Calculated properties

We ran HSE06 hybrid DFT on Hf3Se4Te2 (C2/m) (external pressure of 1.5 GPa) and found that its calculated smallest direct gap is 1.494 eV.
We ran r2SCAN meta-GGA on hafnium(IV) silicate (HfSiO4) (Ima2) (external pressure of 3 GPa) and found that its mean electron effective mass is 0.64 m_e.
We ran rigid-ion Morse (force field) on cubic barium titanium oxide and found that its shear modulus (Hill average) is 87.76 GPa, its Young's modulus (Hill average) is 223.2 GPa, its elastic constant C11 is 227.5 GPa, its elastic constant C12 is 130.5 GPa and its elastic constant C44 is 130.5 GPa. Experiment gives it a Young's modulus of 120 GPa (cubic, ceramic, above Tc), a C11 of 214 GPa (cubic), a C12 of 140 GPa (cubic) and a C44 of 108 GPa (cubic, single crystal, paraelectric phase). Experiment gives BaTiO3 (P4mm) a shear modulus of 37 GPa (298 K).
We ran LAK on Pb2ZrNbO6 (P4/mmm) (+3% uniaxial strain parallel to [110]) and found that its density of states within about 0.2 eV of the Fermi level is 0.343 states/eV per atom.
We ran DFT (PBE) on Pd3Ag3Sn2 (Pmm2) (under biaxial strain of +3% in the (001) plane) and found that its longest distance from Sn to its first shell of neighbours is 3.054 Å and its strain normal to the (001) plane is -3.669 %.
We ran CHGNet 0.3.0 (machine-learned potential) on AlGe2TaO6 (P4/mmm) and found that its volume is 11.8 Å³/atom.
We ran r2SCAN+D3(BJ)-ATM on Ga2AlPAs2 (P3m1) and found that its bulk modulus is 80 GPa.
We ran DFT (PBE) on In4P3As (R-3m) and found that its density of states within about 0.2 eV of the Fermi level is 0.535 states/eV per atom.
When SiSn (Fm-3m) is calculated with DFT (PBEsol) (remark: doubtful: it includes the strain energy of another functional's geometry), the energy relative to the P-3m1 structure is 65.23 meV/atom.
We ran DFT (PBEsol) on Ge3N4 (P31c) (remark: without LO-TO splitting) and found that its highest zone-center phonon frequency is 876 cm-1. As measured, Ge3N4 (Fd-3m) has a highest zone-centre phonon of 854 cm⁻¹ (polycrystal, Raman).
When O3-sodium cobalt oxide (R-3m) (-4.5% strain along [0001], no Poisson relaxation) is calculated with DFT (PBEsol) (remark: without LO-TO splitting), the highest zone-center phonon frequency is 600 cm-1. When unstrained NaCoO2 (R-3m) is measured, the highest zone-centre phonon is 586 cm⁻¹ (powder, Raman scattering).
When Sr2SnZrO6 (Amm2) (external pressure of 4 GPa) is calculated with HSE06@PBE, the calculated band gap is 4.31 eV.
When MgZn2Te3 (Imm2) (under biaxial strain of +1% in the (001) plane) is calculated with DFT (PBE), the mean electron effective mass is 0.11 m_e.
We ran LAK on YCo4B (P6/mmm) and found that its net magnetic moment is 0.91 μB/atom. When YCo4B (P6/mmm) is measured, the net moment is 0.47 μB/atom (with saturation not fully attained at 9 T, at a low temperature, by magnetisation measurements, on a polycrystal).
When TiSn3S4Se4 (Cm) (+1.5% uniaxial strain parallel to [100]) is calculated with r2SCAN meta-GGA, the calculated smallest direct gap is 0.396 eV.
When SnGeSi2O8 (Immm) (external pressure of 12 GPa) is calculated with PET-OMAD-S (machine-learned potential), the volume is 8.9 Å³/atom.